AlCo<sub>3</sub>Ge<sub>2</sub>WZr<sub>2</sub> in Pm was studied in HSE06, where its computed band gap equals 0.0 eV. S<sub>3</sub>Se<sub>5</sub>Ti<sub>3</sub>V in P3m1 was studied in r2SCAN+D3(BJ), where its net moment equals 0.1 μB per atom. Within HSE06+D3(BJ), C<sub>5</sub>H<sub>5</sub>NO<sub>3</sub> in P-1 is found to have a computed band gap of 4.6 eV. BeMg<sub>3</sub>S<sub>2</sub>Se<sub>2</sub> in R3m was studied in TPSSh, where its computed smallest direct gap equals 3.649 eV. Al<sub>2</sub>NiW<sub>3</sub> in C2 (at 8 GPa) was studied in PBEsol, where its density of states within about 0.2 eV of the Fermi level equals 0.735 states/eV per atom. As<sub>3</sub>NaZn<sub>4</sub> in R-3m was studied in HSE06, where its lattice constant a equals 4.160 Å, its lattice constant c equals 32.95 Å, its density equals 5.138 g/cm³, its mean distance to the nearest neighbour equals 2.557 Å, its shortest distance from Zn to its first shell of neighbours equals 2.453 Å and its longest distance from Zn to its first shell of neighbours equals 2.631 Å. Experimentally, it has a = 4.169, c = 32.86 Å (200 K, diffraction). Within SCAN+rVV10, Ir<sub>3</sub>Si in Fm-3m is found to have a density of states within about 0.2 eV of the Fermi level of 1.191 states/eV per atom and a mean Fermi velocity of 2.573 10⁵ m/s. Within BEEF-vdW, AlFe<sub>2</sub>GaRh<sub>2</sub>Ti<sub>2</sub> in P-4m2 ([100]–[001] shear strain: +6.75%) is found to have a computed band gap of 0.0 eV. Within HSE06, Co<sub>3</sub>Fe<sub>3</sub>Mn in Fmm2 (+1.2% uniaxial deformation along [010]) is found to have a computed band gap of 0.0 eV. Within PBEsol, V4CuNi3 in Fmm2 (-0.75% biaxial strain in the (001) plane) is found to have a volume of 12 Å³ per atom. GeH<sub>4</sub> in Cmcm was studied in MVS, where its computed band gap equals 0.0 eV. Within MACE-MPA-0 (machine-learned potential), In<sub>2</sub>OY<sub>4</sub> in P2<sub>1</sub>/m (+2% biaxial strain parallel to (001)) is found to have a volume of 27 Å³ per atom. Al<sub>3</sub>Fe<sub>2</sub>Ga in C2 (lattice parameters set to Ru<sub>2</sub>Al<sub>3</sub>Ga values) was studied in r2SCAN, where its mean distance to the nearest neighbour equals 2.558 Å and its mean distance from the Fe site to its 10 nearest neighbours equals 2.640 Å. antiperovskite Ba<sub>3</sub>OSn ((110)-plane biaxial strain: +3.6%, cell clamped out of plane) was studied in PBEsol, where its energy relative to the unstrained cell equals 23.34 meV/atom and its mean in-plane stress, positive in tension equals 3.086 GPa. Within MACE-MPA-0 (machine-learned potential), BaNa2SiS3Se in P1 is found to have a lowest optical phonon at the zone centre (negative if imaginary) of 72.86 cm⁻¹. Mo<sub>3</sub>O<sub>16</sub>WZr<sub>2</sub> in P1 ((001)-plane biaxial strain: +1%, cell clamped out of plane) was studied in PBEsol, where its computed smallest direct gap equals 2.996 eV.